the (10-11) Cu2 P2 Sn1 surface in P-3m1 (11.8 Å thick film) was studied in SOGGA, where its work function φ equals 4.46 eV.
the (11-20) Ni6 Pd1 surface in R-3m (5.0 Å thick film) was studied in PBEsol, where its computed VBM–CBM gap equals 0.00 eV.
Within HISS, Al3 Ni12 V2 Zr13 in P1 (short dopant–dopant distance) is found to have a near-Fermi-level density of states (DOS, window half-width ≈ 0.4 eV) of 0.493 states/eV per atom, a spin polarization near the Fermi level of -2.72 %, a total spin moment per cell of 4.198 μ_B and a largest on-site spin moment of 2.645 μ_B.
the (0 0 1) Mo1 Ta3 surface in P4/nmm (13.0 Å thick film) was studied in r²SCAN, where its near-Fermi-level density of states (DOS, window half-width ≈ 0.2 eV) equals 0.749 states/eV per atom.
Within MACE-MPA-0 (machine-learned potential), a neutral Ir vacancy in ScZrIrAg in F-43m (32-atom cell, from the pure elements) is found to have an E_form of 2.94 eV.
Within r2SCAN+SOC, the (10-11) surface of Pt6Ga8Ge in R-3 (11.8 Å film) is found to have a work function φ of 4.75 eV.
Ta_{Ti} in Al1 Rh4 Ti1 Zn2 in P4/mmm (1 out of 4) was studied in r2SCAN+SOC, where its near-Fermi-level density of states (DOS, window half-width ≈ 0.4 eV) equals 0.215 states/eV per atom.
Ge_{Si} in B20 NiSi in P213 (1 out of 16) was studied in HSE06, where its substitutional energy equals 0.61 eV.
the (11-20) As2 La1 Pd2 Sr1 surface in P-3m1 (6.5 Å thick film) was studied in r²SCAN, where its near-Fermi-level density of states (DOS, window half-width ≈ 0.2 eV) equals 0.822 states/eV per atom.
Within evGW0@r2SCAN, a neutral Sb vacancy (next to 1 Al and 3 Ga) in Ga3AlP2Sb2 in Pm (32-atom cell) is found to have a computed largest eigenvalue gap in the neighborhood of the Fermi level of 0.326 eV and a computed E_LUMO − E_HOMO of 0.326 eV.
Within r²SCAN, the (1 0 0) Eu1 Ga4 surface in I4/mmm (8.6 Å thick film) is found to have a surface energy of 0.78 J m⁻².
Ti3C2Si MAX phase was studied in HSE06, where its near-Fermi-level density of states (DOS, window half-width ≈ 0.4 eV) equals 0.247 states/eV per atom.
Within HSE06+D3(BJ), P_{S} in Hf2 S1 Se3 in P2/m (1 out of 4) is found to have a computed largest eigenvalue gap in the neighborhood of the Fermi level of 0.534 eV and a computed E_LUMO − E_HOMO of 0.000 eV. When undoped Hf2 S1 Se3 (alloy, P-3m1) is measured, the band gap is 1.35 eV (300 K, optical absorption edge).
A neutral O interstitial in La2Ir4CuSi3 in P-4m2 (30-atom cell, from the pure elements) was studied in r2SCAN+D3(BJ), where its E_form equals -2.25 eV.
Within r²SCAN, the (100) surface of Mg3La2Co2 in C2/m (9.9 Å film) is found to have a mean nearest-neighbor separation of 2.659 Å, a height difference between the highest and lowest nuclei in the film of 8.401 Å and a minimum distance between any two atoms of 2.229 Å.
Within r2SCAN+SOC, the (11-20) surface of BaLaAl2Ge2 in P-3m1 (6.4 Å film) is found to have a work function φ of 3.56 eV.
S substituting for Se (site 2 of 4) in TaPt3Se8 in P-3m1 (1 in 24) was studied in rVV10, where its substitutional energy equals -0.17 eV.
Neutral Vac_{Ba} in Ba1 F5 Y1 in P4/mmm (supercell of 28 atoms) was studied in r²SCAN, where its mean radial displacement of the defect's first coordination shell (positive outward) equals 0.122 Å and its largest host-atom relaxation distance equals 0.155 Å.
the (1 0 0) Al2 Au1 Ba1 Ge1 surface in I4mm (6.6 Å thick film) was studied in r²SCAN, where its near-Fermi-level density of states (DOS, window half-width ≈ 0.2 eV) equals 0.436 states/eV per atom.
Within BLYP, Sb_{As} in As2 Ba1 Nb1 Ni1 in I-4m2 (1 out of 10) is found to have a near-Fermi-level density of states (DOS, window half-width ≈ 0.4 eV) of 0.717 states/eV per atom.
Within PBEsol, the (001) surface of ScVO3 in Pnma (7.5 Å film) is found to have a surface energy of 1.58 J m⁻².
Al substituting for Si in CdSiAs2 in P-4m2 (1 in 8) was studied in r2SCAN+D4, where its near-Fermi-level density of states (DOS, window half-width ≈ 0.4 eV) equals 0.243 states/eV per atom.
Ga6PSb5 in Pm was studied in r2SCAN+SOC, where its near-Fermi-level density of states (DOS, window half-width ≈ 0.4 eV) equals 0.029 states/eV per atom.
Sc_{Zr} in Pd1 Ti1 Zr1 in P4/nmm (1 out of 8) was studied in TASK, where its near-Fermi-level density of states (DOS, window half-width ≈ 0.4 eV) equals 0.692 states/eV per atom.
Within DD-RSH-CAM, Rh_{Ag} in Ag1 C4 N3 in Ima2 (x_Rh = 16.7%) is found to have a computed largest eigenvalue gap in the neighborhood of the Fermi level of 4.751 eV, a computed E_LUMO − E_HOMO of 4.751 eV, a total spin moment per cell of 2 μ_B and a largest on-site spin moment of 1.595 μ_B.
the (0 0 1) Rb2 Sn1 Sr1 Te4 surface in I-42m (8.0 Å thick film) was studied in r²SCAN, where its IP equals 5.57 eV.
Within LDA, the (1 1 0) Ag1 Sc1 Zn2 surface in F-43m (11.3 Å thick film) (remark: doubtful) is found to have a near-Fermi-level density of states (DOS, window half-width ≈ 0.2 eV) of 0.574 states/eV per atom.
Within r²SCAN, Cu_{Mn} in Mn1 S4 Sc2 in C2/m (1 out of 4) is found to have a substitutional energy of 2.41 eV.
Within r²SCAN, a neutral Hf vacancy in HfTi4C2N3 in R3m (40-atom cell) is found to have a mean radial displacement of the defect's first coordination shell (positive outward) of 0.068 Å and a largest host-atom relaxation distance of 0.096 Å.
Ca2 Co4 Ga5 Ge1 in Cm (short dopant–dopant distance) was studied in HSE06, where its near-Fermi-level density of states (DOS, window half-width ≈ 0.4 eV) equals 0.377 states/eV per atom.
Within OFR2, Cl_{Se} (site 2 of 3) in Ni1 Pd3 Se8 in C2/m (1 out of 24) is found to have a near-Fermi-level density of states (DOS, window half-width ≈ 0.4 eV) of 0.436 states/eV per atom.
Within HSE06, Zr2WMoC4 in P2/m is found to have a near-Fermi-level density of states (DOS, window half-width ≈ 0.4 eV) of 0.243 states/eV per atom.